Calculated properties

compound & symmetry & case & method & remark & result & experimental value \\
\hline
MnNi & #187 & - & r2SCAN meta-GGA & not the ground state; doubtful & density of states within about 0.2 eV of the Fermi level 1.417 states/eV per atom; mean Fermi velocity 2.833 10⁵ m/s & - \\
Ag2Zn2In2Se3S3 & P1 & - & r²SCANh & - & calculated band gap 1.26 eV & - \\
Hf$_2$ZnN & #194 & at 3 GPa & HSE06 hybrid DFT & - & volume 15.4 Å³/atom & - \\
Sn2Cd2STe2Se & Pm & - & vdW-DF2 & - & calculated band gap 0.00 eV & - \\
ordered Sc$_2$P$_{0.5}$As$_{0.5}$Bi & #10 & - & MS-B86bl & - & density of states within about 0.2 eV of the Fermi level 0.243 states/eV per atom & - \\
ordered NaIn$_{0.5}$Ga$_{0.5}$Se$_2$ & #82 & at 0.5 GPa & PBE0-1/3 & - & lowest optical phonon at the zone centre (negative if imaginary) 55.12 cm⁻¹ & - \\
Mg$_3$MnO$_4$ & #221 & - & r2SCAN meta-GGA & - & volume 9.7 Å³/atom & - \\
ordered SnS$_{0.5}$Se$_{1.5}$ & #2 & - & rVV10 & doubtful: the gap is so narrow that the bands may be crossed or inverted & calculated band gap 0.03 eV & - \\
Pb$_2$BiSbSe$_5$ & #8 & - & PET-MAD-S 1.6 (machine-learned potential) & - & energy of formation -0.46 eV/atom & - \\
ordered Mg$_{0.25}$Cd$_{0.75}$S$_{0.5}$Te$_{0.5}$ & #42 & - & MACE-MPA-0+D3(BJ) (machine-learned potential) & - & volume 29.2 Å³/atom & - \\
CeAg2In Heusler compound & - & - & SevenNet-0 (machine-learned potential) & - & lowest optical phonon at the zone centre (negative if imaginary) 81.62 cm⁻¹ & - \\
Ti$_2$SeO & #189 & - & r2SCAN meta-GGA & - & volume 13.7 Å³/atom & - \\
orthorhombic germanium monosulfide & #62 & uniaxial strain ε = -1.6% along [001] & r²SCANh & - & calculated smallest direct gap 1.801 eV & unstrained GeS (Pnma): smallest direct gap 1.59 eV (single crystal, 295 K, photoreflectance) \\
3R-silver indium oxide & - & uniaxial strain ε = +2.4% along [1$\bar{1}$00] & r2SCAN meta-GGA & - & energy relative to the unstrained cell 3.660 meV/atom; uniaxial stress, positive in tension 3.311 GPa & - \\
ZrAgCuSn & #216 & - & rev-vdW-DF2 & - & density of states within about 0.2 eV of the Fermi level 0.484 states/eV per atom; mean Fermi velocity 4.283 10⁵ m/s & - \\
Cs$_2$MgI$_2$Cl$_2$ & #139 & uniaxial strain ε = -2.25% along [100] & HISS & - & calculated smallest direct gap 5.035 eV; energy relative to the unstrained cell 1.199 meV/atom; uniaxial stress, positive in tension -0.466 GPa & - \\